NiIrSi in Pnma | r²SCAN | volume: 12.1 Å³ per atom
MnCo5Ga2 in I4/mmm | r²SCAN | density: 8.75 g/cm³ | energy above competing phases: 28 meV/atom | cohesive energy: 4.19 eV/atom | states at Fermi level: 0.27 per eV per atom
Ba4RuO6 in R-3c | r²SCAN | largest atomic moment: 1.18 μB | magnetisation: 0.00 T | lead of parallel spins over the best other order: -3 meV per magnetic atom
rhombohedral perovskite LaAlO₃ | DD-r²SCANH with spin-orbit coupling | theoretical band gap: 6.42 eV; vs experiment: band gap = 5.6 eV (single crystal, optical measurement)